gas-phase reaction Si(NCO)4 + HF → SiF(NCO)3 + HNCO | CCSD(T)//PBE0-D3(BJ) (remark: not checked against measurements) | heat of reaction at 298 K (ΔH, negative if exothermic): -49.2 kJ mol⁻¹
electron-induced ion-pair dissociation of gaseous Pt(CO)₂(PH₃) into PH₃⁺ and Pt(CO)₂⁻ | ωB97M-V//ωB97X-D3(BJ) (remark: not checked against measurements) | thermodynamic threshold energy at 0 K: 9.91 eV
gaseous Cu(NMe2)⁺, doublet, cation of: (dimethylamido)copper | ωB97X-D3(BJ) (remark: a structure keeps a stray imaginary mode) | Hirshfeld atomic charge of Cu: 0.68 e | Hirshfeld charge of the dimethylamido group: 0.32 e | net Hirshfeld spin population at the Cu site: 0.06 | Hirshfeld α − β electron population of the N(CH₃)₂ fragment: 0.93
amorphous 10:1:1 indium-gallium-zinc oxide, Zn atom (bonded to 4 O; 2.83 Å from the defect) at an O vacancy holding one H (charge -1; as H on metal; the missing O was bonded to 3 In; nearest metals Ga at 1.6 Å, In at 2.1 Å, In at 2.1 Å, In at 2.2 Å and In at 3.9 Å) | HSE06 on r2SCAN geometries (remark: such values missed their lab check; a learned potential made the glass; it may ionize in a larger cell; metals trap two of the electrons, and in HSE06 such forms are almost never as stable as charge +1) | electric quadrupole interaction constant C_Q(⁶⁷Zn): 22.8 MHz
α-As₂Se₃, point defect Cu_As, site 4e (3 × Se, mean bond length 2.43 Å) | r2SCAN+rVV10 | closest copper–selenium distance, charge state -2: 2.31 Å | displacement of Cu from the lattice site in charge state -2: 0.99 Å
amorphous In-Zn-O with In:Zn = 2:1, Zn atom (neighbours O at 1.97, 1.98, 1.98 and 2.01 Å; H at 1.72 Å; nearest metal Zn at 2.80 Å; 1.72 Å from the defect) at interstitial H (charge 0; as H on metal; nearest metals Zn at 1.7 Å, In at 2.3 Å, Zn at 2.4 Å, Zn at 2.6 Å and In at 3.2 Å) | LAK on r2SCAN geometries (remark: a learned potential made the glass; the structure isn't a minimum in HSE06; this form is never the stable one in HSE06) | atomic s spin population ρs in the PAW sphere: -0.015 electrons | on-site p spin magnetisation within the PAW radius: -0.012 electrons | atomic d spin population ρd within the PAW radius: 0.113 electrons
hexagonal La2O3 (P-3m1), vacancy of La, net spin 1 μB at charge 0 and 0 μB at charge -1, in a metastable form at charge -1 | r2SCAN (remark: the same atoms are lower as another defect; from an extrapolated curve; such barriers missed their lab check, and real ones can be far lower) | nonradiative electron capture barrier in the Marcus approximation, charge state 0 before capture: 1.79 eV
LuNi2Ge2 (I4/mmm) | PBEsol + Boltzmann transport (remark: the same calculation in r2SCAN missed its lab check) | ρph along the a axis at 295 K: 30.4 micro-ohm cm | c-axis phonon-limited resistivity at 295 K: 15.5 micro-ohm cm | directionally averaged electron-phonon resistivity at 295 K: 23.0 micro-ohm cm
aqueous reaction Ge(OH)₃-NHGe(OH)₃ + F⁻ (Ge–N cleavage, cluster model of an oxidized Ge nitride surface), microsolvated by 3 extra waters, 1 mol/L etchant, associative route | ωB97M-V/C-PCM//B3LYP-D4 (remark: this method missed its lab check) | Gibbs free energy barrier at 25 °C (largest rise from the reactants or any preceding minimum): 48.7 kJ mol⁻¹ | common logarithm of the transition-state theory (TST) rate per bond per second in 1 molar etchant at 25 °C: 4.3
(Mg, Ta) co-doped layered hexagonal AlN with 8.33% Mg and 4.17% Ta on the cation sites, layers held flat, 0 GPa, Al₄₂Mg₄Ta₂N₄₈ quasirandom supercell, single configuration | PBEsol (remark: not checked against measurements) | relative energy (wurtzite phase = 0): 133.1 meV per formula unit
SiBr₄* → SiBr₃* + Br* on Si-terminated HfSi(210) (b < c < a) | RPBE//rev-vdW-DF2 (remark: not checked against measurements) | ΔE_rxn (species adsorbed separately): -2.12 eV
intermediate in the aqueous cleavage of the Si-N bond of Si(CH2SiH3)(OH)2-NHSiH3 (a cluster model of SiCN) by HF with H3O⁺, 3 further explicit waters, etchant at 1 mol/L, its parts already together, associative path; at this point: adduct | ωB97M-V/SMD//B3LYP-D4 | Si-N WBO (bond to leaving group): 0.39 | IAO atomic charge at the Si centre: 1.80 e | IAO charge on the leaving N: -0.93 e | Wiberg bond index of the newly formed Si–F bond: 0.52
wurtzite GaN doped with 12.5% Sc on the cation sites, zero stress, one Ga₄₂Sc₆N₄₈ SQS supercell, coherent switching path through the planar layered-hexagonal structure | PBEsol | Ps along c (ΔP/2): 128.3 μC/cm²
AlZr (Cmcm), point defect Clᵢ | RPBE (remark: not checked against measurements) | formation energy above that of the most favorable Cl site, at the Zr-rich extreme where the formation energy of a native defect falls to zero: 1.31 eV | formation energy above that of the most favorable Cl site, at the Al-rich extreme where the formation energy of a native defect falls to zero: 0.13 eV | formation energy relative to the most stable Cl site, at the midpoint of the chemical potential range: 0.72 eV
AlTa₄C₃ (P6₃/mmc) | r2SCAN | lattice parameter a: 3.124 Å | lattice constant c: 24.173 Å [experiment: a = 3.108, c = 24.057 Å (polycrystal, XRD)]
single gas-phase pair of neutral N and Ar atoms, lowest-energy state found, with respect to the isolated atoms | scalar-relativistic PBE0 (remark: not checked against measurements) | pair potential V(r) at r = 0.8 Å: 74.74 eV | pair potential V(r) at r = 0.9 Å: 43.41 eV | pair potential V(r) at r = 1 Å: 25.66 eV | pair potential V(r) at r = 1.1 Å: 15.65 eV | pair potential V(r) at r = 1.2 Å: 9.998 eV | pair potential V(r) at r = 1.3 Å: 6.798 eV
amorphous InGaZnO4 (cooled at 270 K/ps), In atom (bonded to 5 O; to 6 O without the defect; 2.66 Å from the defect) at an O vacancy holding one H (charge -1; as H on metal; the missing O was bonded to 2 In, 1 Ga and 1 Zn; nearest metals In at 1.9 Å, Ga at 1.9 Å, Zn at 2.0 Å, In at 2.7 Å and Ga at 3.6 Å) | r2SCAN (remark: not checked against measurements; a learned potential made the glass; it may ionize in a larger cell; metals trap two of the electrons, and in HSE06 such forms are almost never as stable as charge +1; without the cell's charged background, about 0.2 eV higher per unit of positive charge; with the core hole its sign may differ) | initial-state indium 1s core-electron binding energy minus its mean value in the film without defects: 0.56 eV | initial-state In 1s core-level binding energy shift relative to the same atom in the defect-free structure: 0.21 eV
Si(111) with one H on each top Si atom, etch step (*Si)SiF3 + HF(g) → *SiH + SiF4(g) (HF breaking the last Si-Si back bond; once the site has reacted with 2 HF), 1.15 nm² slab cell | ωB97M-V//r2SCAN+rVV10 with a CCSD(T) cluster correction (remark: not checked against measurements) | reactant adsorption energy before reaction (negative means binding): -0.21 eV | E_rxn, isolated reactants to isolated products: -1.78 eV | E(adsorbed products) − E(separated reactants): -2.07 eV | desorption energy (E_des) of the gas-phase product: 0.29 eV
freestanding (111)-oriented HfO₂ thin film 5 cation layers thick, cut from the ferroelectric orthorhombic Pca2_1 phase, polarization along c, H₂O adsorbed on both sides, 6 per side per 45 Å² surface cell | r2SCAN+rVV10 (remark: not checked against measurements; some molecules are loosely bound and turn easily; sensitive to the arrangement of H) | E_vac at the face with positive polarisation charge referenced to E_vac at the face with negative polarisation charge: -3.04 eV | ionization energy shift with respect to the bare film (referenced to the bulk band edge, average of both faces): -0.96 eV
vacancy-compensated Er-doped Pca2₁ HfO₂, Er on 6.25% of cation sites and vacancies on 1.56% of O sites, (111) film, biaxial strain ε = -2%, one quasi-random cation arrangement in a Hf₃₀Er₂O₆₃ cell | r2SCAN+rVV10 | mass density ρ: 10.621 g cm⁻³ | effective polar phonon frequency: 318 cm^-1
amorphous 1:3:6 indium-gallium-zinc oxide, O atom (bonded to 3 Zn; 3.12 Å from the defect) at an O vacancy holding one H (charge +1; as H on metal; the missing O was bonded to 2 Ga and 2 Zn; nearest metals Ga at 1.9 Å, Zn at 2.1 Å, Zn at 2.5 Å, Ga at 3.0 Å and Zn at 3.1 Å) | LAK on r2SCAN geometries (remark: such values missed their lab check; a learned potential made the glass) | ¹⁷O NMR quadrupolar coupling parameter C_Q: 4.37 MHz
gaseous CHCl=CHCl, name: (Z)-1,2-dichloroethylene | PBE0-D3(BJ)//ωB97X-D3(BJ) (remark: the ion is twisted about the double bond) | adiabatic ionization energy: 9.28 eV
bare RuAl(110) surface, N atom (bonded to H and 2 C, and to Al of the surface) of intact adsorbed pyrrole, surface coverage 1.00 nm⁻² | PBEsol ΔSCF on r2SCAN+rVV10 geometries (remark: not checked against measurements) | core-level N 1s binding-energy shift (relative to N bonded to H and 2 C in gaseous pyrrole, after adding the adsorbate-free surface's work function): -1.72 eV
amorphous In-Ga-Zn oxide (In:Ga:Zn = 4:2:3), In atom (neighbours O at 2.07, 2.09, 2.11 and 2.18 Å; nearest metal Zn at 3.25 Å; 2.33 Å from the defect) at an O vacancy (charge +1; the missing O was bonded to 1 In, 1 Ga and 1 Zn; nearest metals Ga at 1.7 Å, In at 2.3 Å, Zn at 2.4 Å, In at 2.9 Å and Zn at 3.2 Å) | LAK on r2SCAN geometries (remark: not checked against measurements; a learned potential made the glass; it may ionize in a larger cell; the isotropic part lacks core polarization; this form is never the stable one in HSE06) | ¹¹⁵In isotropic hyperfine coupling constant: 215 MHz | principal hyperfine parameter Aii of ¹¹⁵In (smallest in magnitude): 200 MHz | intermediate-magnitude principal value of the ¹¹⁵In hyperfine tensor: 201 MHz | ¹¹⁵In HFCC (largest-magnitude principal component): 242 MHz
Pt₃Hf₂ (I4/mmm), r2SCAN-optimized geometry | PBEsol (remark: the lattice has imaginary phonons at 295 K in one or more functionals) | ρλ along the a axis at constant λ: 11.8 ×10⁻¹⁶ Ω m² | resistivity–mean free path product for transport along c, constant-λ approximation: 17.7 ×10⁻¹⁶ Ω m² | resistivity × mean free path (constant MFP, based on direction-averaged conductivity): 13.2 ×10⁻¹⁶ Ω m²
the bcc Mo(110) / about 14 Å of melt-quenched MoO2 / bcc Mo(110) junction, the lowest in energy of 3 small samples, listed from the bottom up, close-packed rows parallel | PBEsol (remark: the same calculation in r2SCAN missed its lab check; a learned potential made the glass) | W_sep,rigid at the weakest cut: 2.61 J/m^2 | work of separation after relaxation at the weakest rigid cleavage plane: 1.21 J/m^2 | unrelaxed separation work between the underlying Mo and the MoO₂: 11.15 J/m^2 | unrelaxed separation work between the MoO₂ and the overlying Mo: 7.02 J/m^2
clean Ir(111), Hf atom (bonded to 4 I, and to 4 Ir of the surface) of intact adsorbed HfI4, surface coverage 0.98 nm⁻² | r2SCAN on r2SCAN+rVV10 geometries (remark: partly dissociated, with a bond stretched by over 18%; at best metastable, as a reacted form is lower) | Hf Bader charge (ground state): 1.78 e | Bader charge on Hf in the core-hole state, including the charge of the hole: 1.44 e | increase in the adsorbate's Bader electron population with the core hole (an overestimate of the charge transfer): 1.14
α-quartz SiO₂, point defect Pd_Si, M_tot = 2 μ_B at q = 0, M_tot = 1 μ_B at q = -1, metastable state at q = -1 | r2SCAN (remark: the spin is unsure; a lower state was found; such values missed their lab check) | relaxation energy in charge state 0, from the equilibrium geometry of charge state -1: 1.00 eV | Huang–Rhys factor for lattice relaxation after the charge-state change -1 → 0, evaluated in charge state 0: 35 | effective phonon energy ħΩ in charge state 0, along the 0/-1 configuration coordinate: 21 meV | relaxation energy in charge state -1, from the equilibrium geometry of charge state 0: 1.09 eV | Huang–Rhys factor for lattice relaxation after the charge-state change 0 → -1, evaluated in charge state -1: 32 | effective phonon energy ħΩ in charge state -1, along the 0/-1 configuration coordinate: 25 meV
gas-phase dissociative ionization e⁻ + AlMe2(OtBu) → AlMe(OtBu) + CH3⁺ + 2 e⁻ | B2GP-PLYP-D3(BJ)//ωB97X-D3(BJ) (remark: not checked against measurements) | thermodynamic threshold energy at 0 K: 13.22 eV
gas-phase reaction BiH2(NCO) → BiH2 + NCO | ωB97M(2)//PBE0-D3(BJ) (remark: not checked against measurements) | reaction enthalpy for bond cleavage at 298 K: 284.3 kJ mol⁻¹
ligand-exchange pathway from TiI₄ + SiH₂Cl₂ to TiHI₃ + SiHCl₂I in the gas phase | ωB97X-D3(BJ) | Ti-H distance (new bond, first product): 1.65 Å | Mayer bond order (MBO) of the newly formed Ti–H bond in the first product: 0.97 | partial atomic charge (Hirshfeld) on Ti in product 1: 0.24 e | r_Si–I (new bond in product 2): 2.40 Å | Mayer bond order between the newly bonded Si and I atoms in the second product: 1.21 | Si Hirshfeld charge (product 2): 0.30 e
RuO₄ adsorbed on the clean m-WO₃(001) surface, not dissociated, surface concentration 0.92E14 cm-2 | RPBE-D3//r2SCAN+rVV10 (remark: not checked against measurements) | adsorption energy, defined as E(adsorbate/surface) − E(surface) − E(free adsorbate): -0.66 eV